Calculated properties

We ran r2SCAN meta-GGA on Mg2Sc2Nb in I4/mmm and found that its cell volume per atom is 22.0 Å^3/atom.
We ran PET-MAD-S 1.6+D3(BJ) (machine-learned potential) on CuAl2PSe2 in I-4m2, #119 and found that its cell volume per atom is 20.9 Å^3/atom.
When HfVW2N2 in Amm2, #38 is calculated with HSE06 hybrid DFT, the cell volume per atom is 12.4 Å^3/atom.
When chlorine in Pbca, #61 (at 8 GPa) is calculated with HSE06+D3, the cell volume per atom is 20.4 Å^3/atom. As measured, Cl (Cmce) at ambient pressure has a volume of 29.12 Å³/atom (160 K, diffraction).